First-principles data

δ′-Ti2N in I41/amd (+2% biaxial strain in the (001) plane) was studied in HSE06, where its lowest zone-center optical phonon frequency (negative if imaginary) equals 224.1 cm⁻¹. Within PBEsol, K2LiP in No. 160 is found to have a lowest zone-center optical phonon frequency (negative if imaginary) of 112.5 cm⁻¹. Within PBEsol, SnGe in No. 44 (shear strain of +1.12% between the [010] and [100] directions) is found to have a lowest zone-center optical phonon frequency (negative if imaginary) of 31.53 cm⁻¹. As measured, MgSiN2 (Pna21) has a thermal conductivity of 23 W/(m K) (polycrystal, 300 K) and a thermal conductivity of 23 W/(m K) (ceramic, 300 K). Within r²SCAN, chalcopyrite magnesium silicon nitride is found to have a lowest zone-center optical phonon frequency (negative if imaginary) of 301.4 cm⁻¹, a mean κ_lat (T = 300 K) of 63.44 W m⁻¹ K⁻¹, a lattice contribution to the thermal conductivity normal to the c axis at room temperature of 65.70 W m⁻¹ K⁻¹, a κ_L along the c axis at room temperature of 58.93 W m⁻¹ K⁻¹ and a Tr(κ_L)/3 at room temperature with zero isotopic mass variance of 67.77 W m⁻¹ K⁻¹. Sr3Lu2Ag2O5Se2 in I4/mmm was studied in PBEsol, where its lowest zone-center optical phonon frequency (negative if imaginary) equals -96.07 cm⁻¹. Within PBEsol, Pt2CuAl in No. 225 is found to have a lowest zone-center optical phonon frequency (negative if imaginary) of 112.5 cm⁻¹. Ag5Sn in No. 189 (+2% equibiaxial strain in (0001)) was studied in r²SCAN, where its lowest zone-center optical phonon frequency (negative if imaginary) equals 65.41 cm⁻¹. Within r²SCAN, AlMo5 in No. 65 is found to have a lowest zone-center optical phonon frequency (negative if imaginary) of 138.2 cm⁻¹. Ti2PtCuIn2 in P-6m2 was studied in PBEsol, where its lowest zone-center optical phonon frequency (negative if imaginary) equals 67.02 cm⁻¹, its phonon-limited in-plane resistivity ρ_ab at room temperature equals 95.26 μΩ cm, its phonon-induced electrical resistivity in the c direction at room temperature equals 18.86 μΩ cm, its EPC constant λ equals 0.543 and its electronic mean free path at room temperature equals 2.756 nm. CuGaCl4 in I-4 (+2% biaxial strain in the (001) plane, other dimensions held) was studied in r²SCAN, where its lowest zone-center optical phonon frequency (negative if imaginary) equals 53.74 cm⁻¹, its relative permittivity ε_r (electronic contribution, averaged over directions) equals 3.051, its n_∞ (orientational average) equals 1.747 and its Δn (n_e − n_o) equals 0.067. Ti3Ir2Ga3 in No. 189 (at the lattice parameters of Ti3Co2Ga3) was studied in PBEsol, where its lowest zone-center optical phonon frequency (negative if imaginary) equals 117.2 cm⁻¹. Within LDA, YAu2Si2 in No. 139 (at the lattice parameters of YFe2Si2) is found to have a lowest zone-center optical phonon frequency (negative if imaginary) of 106.9 cm⁻¹. K2CdGeS4 in No. 82 was studied in PBEsol, where its lowest zone-center optical phonon frequency (negative if imaginary) equals 58.11 cm⁻¹, its relative permittivity ε_r (electronic contribution, averaged over directions) equals 4.672, its n_∞ (orientational average) equals 2.162 and its Δn (n_e − n_o) equals -0.101. Within r2SCAN+D4, RbAg3Te2 in No. 164 is found to have a lowest zone-center optical phonon frequency (negative if imaginary) of 32.81 cm⁻¹, a relative permittivity ε_r (electronic contribution, averaged over directions) of 5.352, a n_∞ (orientational average) of 2.313 and a Δn (n_e − n_o) of -0.131. Within r²SCAN, Mg5Y in No. 65 (shear strain of +3.6% between the [001] and [100] directions) is found to have a lowest zone-center optical phonon frequency (negative if imaginary) of 137.5 cm⁻¹. Within HSE06, sodium manganese trichloride (NaMnCl3) in No. 148 (+1.5% equibiaxial strain in (11-20)) is found to have a lowest zone-center optical phonon frequency (negative if imaginary) of 83.90 cm⁻¹.